Simulation summary

According to r2SCAN meta-GGA, Mg3PN (space group No. 167) has a heat of formation of -0.9 eV/atom.

At the r2SCAN meta-GGA level, Sr5C2Te (space group No. 8) (remark: the magnetic order is undecided) shows a max. atomic moment of 0.12 μB, a magnetization of 0.02 T and a magnitude of the spin polarization at the Fermi level of 22 %.

At the G0W0@HSE06 level, NaAuF2 (space group No. 166) shows a smallest direct quasiparticle gap from G0W0 on top of HSE06 of 5.14 eV and a smallest vertical gap relative to the band gap Eg, both from HSE06-based G₀W₀ of 1.15 eV.

At the r2SCAN meta-GGA level, a (11-22)-oriented surface of Nb6Mn6Zn2GeSi3 (space group No. 174) shows an E_surf of 2.0 J m-2.

According to r2SCAN meta-GGA, Y3Rh2Ge (space group No. 62) has a crystal density of 6.88 g cm⁻³, a formation energy with respect to competing phases of 66 meV/atom, a cohesive energy of 5.39 eV/atom and a DOS at the Fermi level of 0.56 per eV per atom.

According to r2SCAN meta-GGA, FeWO3F3 (space group No. 146) has a modulus of elasticity in shear of 45 GPa and a Young's modulus of 89 GPa.

At the r2SCAN meta-GGA level, V2NiPtSi2 (space group No. 31) shows a net magnetization of 0.0 μB/atom.

At the r2SCAN meta-GGA level, KNaRuO4 (space group No. 52) shows a net magnetization of 0.0 μB/atom.

At the r2SCAN meta-GGA level, ZnScNb2N5 (space group No. 8) shows a net magnetization of 0.0 μB/atom.

At the r2SCAN meta-GGA level, Lu2MnFeO6 (space group No. 14) shows a crystal density of 8.49 g cm⁻³ and a cohesive energy of 6.24 eV/atom.

According to r2SCAN meta-GGA, MnCoSi2 (space group No. 4) has a net magnetization of 0.5 μB/atom.

According to r2SCAN meta-GGA, Tl4SiO4 (space group No. 82) has a mean atomic volume of 22 Å3/atom.

At the r2SCAN with spin-orbit coupling in second variation level, CoCr4Te8 (space group No. 164) shows a r2SCAN orbital moment on the atom with the largest magnetic moment of -0.002 μB.

According to r2SCAN+U, Ru6W4O27 (space group C2/m) (remark: the magnetic order is undecided) has a max. atomic moment of 0.98 μB, a magnetization of 0.04 T and a magnitude of the spin polarization at the Fermi level of 19 %.

At the r2SCAN0 level, SiO2 (space group Pa-3) shows a calculated minimum direct band gap of 8.68 eV and a crystal density of 2.15 g cm⁻³. As measured, SiO2 (P42/mnm) has an optical gap of 8.75 eV (single crystal, 290 K, optical absorption threshold). As measured, SiO2 (low-tridymite) has a density of 2.26 g/cm³ (298 K).

According to r2SCAN meta-GGA, Sr2FeGaAsO3 (space group P4/nmm) has a modulus of elasticity in shear of 58 GPa and a Young's modulus of 145 GPa.

According to r2SCAN+rVV10, a (100)-oriented surface of MgHg7Te8 (space group No. 216) has an E_surf of 0.2 J m-2.

According to r2SCAN meta-GGA, Ti2Nb3Te4 (space group C2/m) has a net magnetization of 0.0 μB/atom.

At the r2SCAN meta-GGA level, Ga6Se (space group No. 57) shows a crystal density of 4.80 g cm⁻³, a formation energy with respect to competing phases of 57 meV/atom and a cohesive energy of 2.94 eV/atom.

According to HSE06 with spin-orbit coupling, Ra2Ba3Pb2Te4 (space group No. 166) has an offset of the lowest direct bandgap above the fundamental bandgap (HSE06 hybrid functional with spin–orbit interaction) of 0.10 eV, an Eg(HSE06) − Eg(HSE06+SOC) of -0.37 eV and a HSE06 gap w/o SOC of 0.00 eV.

According to r2SCAN meta-GGA, ZrTiGe2N5 (space group P3m1) has a mean atomic volume of 12 Å3/atom.

According to r2SCAN+rVV10, Bi2Cu2O5 (space group No. 15) has a crystal density of 8.63 g cm⁻³, a formation energy with respect to competing phases of 41 meV/atom and a cohesive energy of 4.15 eV/atom.

At the r2SCAN meta-GGA level, Au2Si3Bi (space group P21/m) shows a crystal density of 8.70 g cm⁻³, a formation energy with respect to competing phases of 88 meV/atom, a cohesive energy of 3.78 eV/atom and a DOS at the Fermi level of 0.28 per eV per atom.

According to r2SCAN+rVV10, C69N4 (space group R3) has a heat of formation of 0.0 eV/atom.

At the r2SCAN+rVV10 level, Sn2VO4F (space group P21/c) shows a heat of formation of -2.2 eV/atom.

According to the RPA on the bulk modulus (on r2SCAN's orbitals), Pd2CuHg (space group No. 123) has a B_RPA of 156 GPa.

At the r2SCAN meta-GGA level, Au6AlSi (space group Pmn21) shows a heat of formation of -0.1 eV/atom.

At the HSE06 hybrid DFT level, Ge (space group No. 96) shows a heat of formation of 0.2 eV/atom.

According to r2SCAN meta-GGA, W4MnSi2 (space group No. 71) has a heat of formation of 0.0 eV/atom.

At the r2SCAN meta-GGA level, Li5CuO3 (space group No. 66) shows an optical dielectric constant calculated with r2SCAN of 3.62.

According to r2SCAN meta-GGA, W2MoO7 (space group P1) has a heat of formation of -2.1 eV/atom.

According to PBE0, Ni2FeNbO6 (space group No. 146) has a mean atomic volume of 10 Å3/atom.